Simulation summary

Crystal & Space group & Case & Theory & Remark & Calculated energy gap [eV] & observed \\
\hline
LaLuAl$_2$O$_6$ & R32 & - & HSE06@PBE & doubtful & 7.07 & - \\
FeI$_3$O$_9$ & P6$_3$ & - & DFT (r2SCAN) & not the ground state & 1.73 & optical gap = 2.1 eV (taken as an indirect gap, at an unstated temperature, by optical absorption) \\
GaSe (gallium(II) selenide) & - & isolated sheet & WC & - & 1.74 & - \\
WCrO$_6$ & P4/mmm & at 3 gigapascals & DFT (PBEsol) & - & 0.00 & - \\
RuIrAgCu & P3m1 & - & DFT (PBE) & - & 0.00 & - \\
ordered CuS$_{0.5}$Se$_{0.5}$ & R$\bar{3}$m & - & DFT (PBEsol) & - & 0.00 & - \\
BiSbSe$_3$ & - & isolated sheet, under an in-plane biaxial strain of +4.8% & PBE0@PBE & - & 1.12 & - \\
24R-silicon carbide & - & biaxial ε$_∥$ = +2.4%, (0001) plane & GFN1-xTB (tight binding) & - & 2.02 & unstrained SiC (24R, R3m): band gap = 2.73 eV (indirect, exciton energy gap (exciton binding energy not added), low temperature, optical absorption and luminescence) \\
ordered Si$_{0.5}$Ge$_{0.5}$NF & Cmmm & at 3 gigapascals & HSE06@PBE & - & 2.80 & - \\
ordered Cd$_{0.5}$Hg$_{0.25}$Zn$_{0.25}$S & P3m1 & -2% uniaxial deformation along [11$\bar{2}$0] & DFT (PBEsol) & - & 0.52 & - \\
B1 lithium chloride & - & +2.4% biaxial strain in (110), no Poisson relaxation & HSE06@PBE & - & 7.51 & unstrained LiCl (rock salt, Fm-3m): band gap = 9.4 eV (mostly low-temperature values) \\
ZrN (zirconium mononitride) & Fm$\bar{3}$m & in the unit cell of TiN & DFT (PBEsol) & - & 0.00 & unstrained ZrN (phase not stated): band gap = 0 eV (metallic, no gap) \\
LiBiTi$_2$O$_6$ & R3 & biaxial ε$_∥$ = -1%, (0001) plane & hybrid DFT (HSE06) & - & 3.94 & - \\
InGa$_2$N$_3$ & I$\bar{4}$m2 & ε = +2% along [001], all other strain components zero & PBE0@PBE & - & 2.27 & - \\
RuPt$_2$NiSi$_2$ & R$\bar{3}$m & - & WC & - & 0.00 & - \\
ordered Zr$_3$Si$_{0.5}$Ge$_{0.5}$O$_8$ & C2 & in the unit cell of Zr$_6$TiGeO$_{16}$ & DFT (PBE) & - & 3.94 & - \\
ordered GeS$_{0.5}$Se$_{0.25}$Te$_{0.25}$ & Pm & biaxial ε$_∥$ = +2%, (001) plane & HSE06@PBE & - & 1.28 & - \\
Ge2Si3C5 & P3m1 & +1.5% biaxial strain in the (0001) plane & SCAN & - & 2.20 & - \\
defect chalcopyrite mercury thiogallate & I$\bar{4}$ & +1% uniaxial deformation along [001] & DFT (PBE) & - & 1.57 & unstrained HgGa2S4 (I-4): band gap = 2.84 eV \\
HfSnO$_4$ & Cmmm & +1% uniaxial deformation along [100] & HSE06@PBE & - & 3.84 & - \\
cubic perovskite cesium cadmium fluoride & Pm$\bar{3}$m & - & r²SCAN+D3(BJ) & - & 4.10 & - \\
CdF$_2$ (cadmium(II) fluoride) & P3$_1$21 & - & PBEsol+D3(BJ) & - & 1.97 & CdF2 (Fm-3m): band gap = 8.0 eV (approximate) \\
hexagonal lanthanum oxysulfide & - & biaxial ε$_∥$ = -0.75%, (0001) plane & PBE0 & - & 4.90 & - \\
Mg2CdZn5O8 & Cm & - & DFT (PBEsol) & - & 0.81 & - \\